How well do first-principles methods describe monoclinic AgSCN?

### Highest zone-center phonon (calculated without LO-TO splitting)
| source | value | notes |
|---|---|---|
| expt. | 2150 cm⁻¹ | powder, Raman |
| DFT-r2SCAN | 2183 cm⁻¹ | calculated |
| DFT-PBEsol | 2139 cm⁻¹ | calculated |

### Volume
| source | value | notes |
|---|---|---|
| expt. | 18.00 Å³/atom | 293 K, diffraction |
| expt. | 17.71 Å³/atom | diffraction |
| DFT (LDA) | 16.2 Å³/atom | calculated |
| DFT-r2SCAN | 17.82 Å³/atom | calculated |
| PET-OMat-S (machine-learned potential) | 20.4 Å³/atom | calculated |
| DFT-HSE06 | 19.48 Å³/atom | calculated |
| SevenNet-l3i5+D3(BJ) (machine-learned potential) | 17.12 Å³/atom | calculated |
| DFT-PBEsol | 17.25 Å³/atom | calculated |
| PET-MAD-S 1.6+D3(BJ) (machine-learned potential) | 17.57 Å³/atom | calculated |

### Formation energy
| source | value | notes |
|---|---|---|
| expt. | 21 kcal/mol, or 0.228 eV/atom | formation enthalpy, thiocyanate, 298 K |
| expt. | 21.8 kcal/mol, or 0.236 eV/atom | formation enthalpy |
| expt. | 21.9 kcal/mol, or 0.237 eV/atom | formation enthalpy, calorimetry |
| SevenNet-l3i5+D3(BJ) (machine-learned potential) | 0.181 eV/atom | calculated |
| DFT-r2SCAN | 0.213 eV/atom | calculated |
| DFT-PBEsol | 0.255 eV/atom | calculated |
| DFT-HSE06 | 0.202 eV/atom | calculated |

### Density
| source | value | notes |
|---|---|---|
| expt. | 4 g/cm³ | - |
| expt. | 3.746 g/cm³ | - |
| DFT-PBEsol | 3.971 g/cm³ | calculated |
| DFT-r2SCAN | 3.85 g/cm³ | calculated |